When Sb5Sc6Te (C2/m) is calculated with PET-MAD-S 1.6 (machine-learned potential), the shear modulus (Hill average) is 35.99 GPa, the Young's modulus (Hill average) is 90.80 GPa, the Poisson's ratio (Hill average) is 0.262, the longitudinal speed of sound in a polycrystal is 4.532 km/s, the transverse speed of sound in a polycrystal is 2.575 km/s and the elastic Debye temperature is 289.0 K. We ran DFT-PBEsol on the (100) surface of AgGe2Hf (P4/nmm) (thickness t = 9.6 Å) and found that its work function is 4.52 eV. We ran DFT-PBEsol on the (001) surface of ScIrO4 (P21/c) (7.0 Å film) and found that its theoretical band gap is 0.00 eV. When the (100) surface of IrNiO6Sr2 (I4/m) (thickness t = 10.9 Å) is calculated with r2SCAN+rVV10, the electron affinity is 4.92 eV. We ran BEEF-vdW on the (100) surface of BaRuZnP (P4/nmm) (4.0 Å film) and found that its density of states within about 0.2 eV of the Fermi level is 1.119 states/eV per atom. When the (001) surface of C5NbTa4 (I4/m) (thickness t = 6.7 Å) is calculated with DFT-HSE06 (remark: doubtful: it includes the strain energy of another functional's geometry), the surface energy is 1.67 J/m². When LaAlB2O6 (R-3) is calculated with SevenNet-0+D3(BJ) (machine-learned potential), the bulk modulus is 146 GPa. We ran MACE-MPA-0 (machine-learned potential) on FeCo3Ni3 (P63/m) and found that its volume is 11.1 Å³ per atom. When a neutral Mg vacancy (11-fold site) in Au3Bi2Mg8 (Cmmm) (relative to the pure elements, supercell of 26 atoms) is calculated with DFT-r2SCAN, the formation energy is 1.32 eV. We ran DFT-HSE06 on B3FeW3 (Cmcm) and found that its density of states within about 0.4 eV of the Fermi level is 0.376 states/eV per atom. When As2MgSn2 (R-3m) is calculated with MACE-MPA-0 (machine-learned potential), the lowest optical phonon at the zone centre (negative if imaginary) is 46.73 cm⁻¹. When AlIn4P4Sb (Imm2) is calculated with DFT-r2SCAN (remark: doubtful), the hole mass (harmonic mean over directions) is 0.186 m_e. When a Br-for-Se substitution (6-fold site) in Sc2Se3 (R-3m) (1 out of 21) is calculated with rev-vdW-DF2, the substitution energy is 0.73 eV. When the neutral F interstitial in As5Ga5InP (Pm) (relative to the pure elements, supercell of 24 atoms) is calculated with DFT-PBEsol, the formation energy is -1.79 eV. When AtCoO6Sr (P312) is calculated with DFT-PBEsol, the bulk modulus is 99 GPa. We ran DFT-HSE06 on a (100) film of Fe7Ni3 (about 13 Å thick ({110} on the underlying cubic axes)) and found that its theoretical band gap is 0.00 eV. When Cd3HgS3Se (Cm) is calculated with r2SCAN+D4, the hole mass (harmonic mean over directions) is 0.267 m_e. When a neutral native B interstitial in AlAs2B7P6 (P3m1) (calculated in a cell of 48 atoms) is calculated with DFT-PBEsol, the density of states within about 0.4 eV of the Fermi level is 0.122 states/eV per atom. We ran DFT-HSE06 on a Fe-for-Mn substitution in MnTe2 (P-3m1) (1 out of 9) (remark: doubtful: the k-mesh, or the interpolation on it, may be too coarse) and found that its net spin moment of the cell is 26.24 μB. When a Se-for-Br substitution in BrCaHS (P63mc) (1 out of 18) is calculated with r2SCAN+D4, the substitution energy is 2.79 eV. We ran TASK on a neutral Zn vacancy in In2Mg2SrZn2 (R-3m) (calculated in a cell of 49 atoms) and found that its density of states within about 0.4 eV of the Fermi level is 0.242 states/eV per atom. We ran DFT-PBEsol on ClErO3Se (Pnma) and found that its volume is 17.9 Å³ per atom. In the lab, it shows a volume of 17.99 Å³/atom (diffraction). When hexagonal GdInO3 is calculated with DD-RSH-CAM, the theoretical widest gap near the Fermi level is 4.412 eV, the theoretical gap between filled and empty levels is 4.412 eV and the largest spin moment on one atom is 6.991 μB. When an Au-for-Ni substitution in NiRh2Si2Y (Imma) (1 out of 6) is calculated with DFT-HSE06, the substitution energy is 1.36 eV. When a S-for-P substitution in HgP2 (P-3m1) (1 out of 18) is calculated with HSE06+D3(BJ), the theoretical gap between filled and empty levels is 0.000 eV. When a two-dimensional (2D) nanosheet of Cl2MoO2 (Cc) (2-layer stack) is calculated with DFT-r2SCAN, the ionization energy is 8.35 eV. When Ba2GaMg4Sn3 (P-4m2) is calculated with DFT-r2SCAN, the density of states within about 0.4 eV of the Fermi level is 0.339 states/eV per atom. We ran DFT-PBEsol on a neutral Rb vacancy in RbLiCrO4 (P31c) (42-atom cell, from the pure elements) and found that its formation energy is 5.37 eV. When Heusler Pd2SnY is calculated with DFT-r2SCAN, the formation energy is -0.90 eV per atom. We ran DFT-HSE06 on the (110) surface of Mg2N2Zn (I4/mmm) (thickness t = 13.3 Å) and found that its theoretical smallest direct gap is 1.841 eV. We ran r2SCAN+rVV10 on the (11-20) surface of F6IrK (R-3m) (thickness t = 7.6 Å) and found that its largest spin moment on one atom is 1.045 μB. We ran PBEsol+SOC on a film with its surfaces parallel to the (001) planes of NiPd4 (roughly 9 Å in thickness, corresponding to a {100} face of the cubic parent) and found that its work function is 5.20 eV.